DFT results

rigid-ion Morse (force field) gives ordered Mg0.25Zn0.75O (space group No. 8) a volume of 11.7 Å³ per atom. GGA-PBEsol predicts that α-cobalt (space group No. 194) has a bulk modulus of 244 GPa. As measured, it has a bulk modulus of 196 GPa (hcp, extrapolated to 0 K). AM05 gives tin (space group No. 221) a volume of 28.0 Å³ per atom. In experiments on Sn (I41/amd), the volume is 27.05 Å³/atom (diffraction). GGA-PBE gives GeSi5 (space group No. 156) a calculated band gap of 0.57 eV. DFT-LDA predicts that AgGaSeS (space group No. 24) has an energy of formation of -0.51 eV per atom. PBE+U predicts that NaMgCoF6 (space group C2) has a largest spin moment on one atom of 3.270 μB. GGA-PBEsol predicts that L12 MnNi3 (+1% biaxial strain in the (111) plane) has a lattice constant a of 3.522 Å, a density of 8.783 g/cm³, a mean distance to the nearest neighbour of 2.478 Å, a shortest distance from Ni to its first shell of neighbours of 2.478 Å, a longest distance from Ni to its first shell of neighbours of 2.503 Å and a strain normal to the (111) plane of -0.522 %. Measurements on unstrained MnNi3 (Pm-3m) find a = 3.593 Å (diffraction). GGA-PBE predicts that LaScP (space group No. 139) has a calculated band gap of 0.00 eV. DFT-LDA gives NbCo (space group No. 187) a volume of 13.5 Å³ per atom. PET-MAD-S 1.6 (machine-learned potential) predicts that ordered MgS0.8Te0.2 (space group No. 160) has an energy of formation of -1.52 eV per atom. MACE-MPA-0 (machine-learned potential) gives Mn2VNbO6 (space group No. 146) (remark: not the ground state) a volume of 11.8 Å³ per atom. PBEsol+D3(BJ) predicts that Mg4SnZnO6 (space group P2/m) (remark: doubtful: it includes the strain energy of another functional's geometry) has an energy of formation of -2.29 eV per atom.